[revPBE+D3] orthorhombic ZnGeN2 (Pna21): enthalpy of formation = -0.2 eV per atom
[vdW-DF-cx] Ga4Se7Sn (No. 7): lattice parameter along the a axis = 7.586 angstrom, b-axis length = 6.669 angstrom, lattice constant c = 13.032 angstrom, angle between the a and c axes = 107.08 degrees; vs experiment: a = 7.577, b = 6.666, c = 13.023 Å (293 K, X-ray diffraction, on the paper's own axes)
[PBE0] Ba3ClInS4 (No. 140), lattice parameters and atomic positions from r2SCAN+rVV10: theoretical band gap = 4.6 eV
[BLYP] NiO4S (No. 63): V/N = 12 A^3/atom; vs experiment: volume = 10.68 Å³/atom (diffraction)
[HSEsol] Ag7P3PbS12 (No. 14) (remark: it relaxed far from the starting structure): V/N = 21 A^3/atom; vs experiment: volume = 21.37 Å³/atom (293 K, diffraction)
[optB88-vdW] BiErPd (No. 216): enthalpy of formation = -0.9 eV per atom
[BEEF-vdW] Na2SO3 (P-3): V/N = 14 A^3/atom; vs experiment: volume = 13.10 Å³/atom (diffraction)
[BEEF-vdW] CsO12Se2Ta3 (No. 164): enthalpy of formation = -2.1 eV per atom
[HSE] LuNi (Pnma): lattice parameter along the a axis = 6.653 angstrom, b-axis length = 4.325 angstrom, lattice constant c = 5.184 angstrom
[HSE] Eu3S4 (No. 220): V/N = 22 A^3/atom; vs experiment: volume = 20.52 Å³/atom (diffraction)
[BLYP] sylvanite (AgAuTe4): elastic stiffness coefficient c33 = 47.9 GPa, elastic stiffness coefficient c44 = 9.8 GPa, elastic stiffness coefficient c66 = 10.3 GPa
[DFT-LDA] α-GeS: V/N = 19 A^3/atom; vs experiment: volume = 20.48 Å³/atom (diffraction)
[rev-vdW-DF2] Al20LaV2 (No. 227): longitudinal sound speed = 7.07 km s⁻¹, transverse speed of sound = 4.21 km s⁻¹, T_Debye = 542 K; vs experiment: Debye temperature = 525 K (CeCr2Al20-type cubic, ceramic, calorimetric, heat capacity)
[RPBE] MnSO4 (Cmcm): enthalpy of formation = -1.3 eV per atom; vs experiment: formation enthalpy = -1066.1 kJ/mol, or -1.8416 eV/atom (orthorhombic, 298 K)
[BEEF-vdW] zircon-type CrO4Y: V/N = 14 A^3/atom; vs experiment: volume = 13.17 Å³/atom (diffraction)
[GGA-PBE] YFe3 (R-3m): enthalpy of formation = -0.1 eV per atom